Simulation summary

formula, symmetry, method, result, experimental value
Bi₂ZnCa, P4/nmm, r²SCAN, mass density 7.83 g/cc; cohesive energy 2.49 eV per atom; density of states at the Fermi level 0.20 per eV per atom, -
Sr2CaMoO6, P21/c, r²SCAN, bulk modulus B 126 GPa, -
silver arsenate, P4̄3n, HSE06, computed bandgap 1.24 eV, "band gap 1.55 eV (powder, diffuse reflectance)"
Mn5Si3-type Zr₅Si₃, -, LDA, formation enthalpy -0.88 eV per atom, formation enthalpy -146.7 kcal/mol (298 K)
AuPb₂I₇, P1̄, "r²SCAN+rVV10, at 300 K with vibrations", r2SCAN volume at 300 K including vibrational effects 39.35 Å³/atom, -
Co₅Fe₃ (1 1 0) surface, Cmmm, r²SCAN, γ_surf 2.77 J/m², -
alpha-ThSi2-type lanthanum digermanide, -, r²SCAN, average volume per atom 24.1 Å³/atom, -
In₂SbP, I4̄2d, "the study of doping limits (r²SCAN+rVV10, against HSE06's band edges)", "upper limit of the Fermi level under n-type doping, measured down from the CBM -0.77 eV; E_pin(p-type) − E_VBM -0.62 eV; lower of the n-type and p-type doping limits -0.77 eV", -